Compound  Symmetry  Case  Functional  Remark  Result  experiment
MgGa2As2O7  R32, no. 155  -  HSE06  -  calculated Eg^dir 5.321 eV  -
Ga2S2Te  Cc, no. 9  [100] axis strained uniaxially by -1.5%  evGW0@PBEsol  -  calculated Eg^dir 2.940 eV  -
Sr2AlNbO6  Fm-3m, no. 225  [111] axis strained uniaxially by +1.5%  PBEsol  without LO-TO splitting  highest optical phonon frequency at Γ 829 cm^-1  -
Cu2CdSiSe4  I-42m, no. 121  -  r²SCAN+D3(BJ)-ATM  -  mean atomic volume 22.1 Å³/atom  -
Ga3AlBP5  Imm2, no. 44  -  GFN1-xTB (tight binding)  without LO-TO splitting  highest optical phonon frequency at Γ 576 cm^-1  -
MnNiIrPt  Pmmm, no. 47  -  r²SCAN+rVV10  -  net spin moment 1.12 Bohr magnetons per atom  -
hexagonal-diamond Ge  -  -  PBEsol  -  calculated VBM–CBM gap 0.00 eV  -
BeZn2S3  P3m1, no. 156  -  r²SCAN0  -  calculated VBM–CBM gap 4.98 eV  -
ZrSn7O16  P1, no. 1  -  r2SCAN  -  formation energy from the elements -1.97 eV per atom  -
Ti3W  Amm2  -  r2SCAN  -  formation energy from the elements 0.05 eV per atom  -
rock-salt BaO  Fm-3m, no. 225  -  r2SCAN  doubtful: two programs disagree under PBEsol; without LO-TO splitting  highest optical phonon frequency at Γ 105 cm^-1  highest zone-centre phonon 146 cm⁻¹ (infrared TO mode)
wurtzite GaN  -  +1% (10-10) biaxial strain  r2SCAN  -  strain energy per atom 2.625 meV/atom; ⟨σ∥⟩ (tension positive) 3.921 GPa  -
Hf6Te3Se  Amm2, no. 38  -  optB88-vdW  -  DOS within ~0.4 eV of EF 0.525 states/eV per atom  -
Heusler InLaAg2  -  -  HSE06  -  mean atomic volume 23.6 Å³/atom  volume 22.90 Å³/atom (diffraction)
In7N2P4As  R3m, no. 160  -  r2SCAN  -  lowest q = 0 optical phonon frequency ν_opt (minus sign if imaginary) 29.11 cm^-1  -
InGa4Sb5  I-4, no. 82  -  PBEsol  without LO-TO splitting  highest optical phonon frequency at Γ 214 cm^-1  -
TiAgAl  P63/mmc, no. 194  -  MACE-MPA-0 (machine-learned potential)  -  mean atomic volume 16.6 Å³/atom  -
ScIn2AlN4  Cmmm  at 4.5 GPa  HSE06  -  a-axis lattice constant 6.288 Å; lattice parameter b 8.878 Å; length of lattice vector c 3.159 Å; D_calc 6.734 g/cm³; nearest-neighbor distance averaged over all atoms 2.170 Å; d_min(N–first shell) 2.091 Å  -
W2GaSi3  P4mm, no. 99  -  r2SCAN  -  resistivity ρ at 300 K 22.2 μΩ·cm  -
Hf3GeSn2  P3m1  on the lattice of Pb3GeSn2  r2SCAN  -  nearest-neighbor distance averaged over all atoms 2.898 Å; average of the 4 shortest interatomic distances from the Hf site 2.954 Å  -
InTe  Fmm2, no. 42  -  PET-MAD-S 1.6 (machine-learned potential)  doubtful: it includes the strain energy of another functional's geometry  formation energy from the elements -0.49 eV per atom  InTe (I4/mcm): formation enthalpy -17.2 kcal/mol (298 K)
MgHgSn2As4  I-4, no. 82  -  LDA  -  formation energy from the elements -0.14 eV per atom  -
LiCuInAlTe4  I-4, no. 82  -  PBEsol  doubtful  ⟨ε∞⟩ 9.156; orientationally averaged refractive index in the long-wavelength limit 3.026  -
Cs2Na3LiF6  C2, no. 5  -  PBEsol  -  mean atomic volume 16.3 Å³/atom  -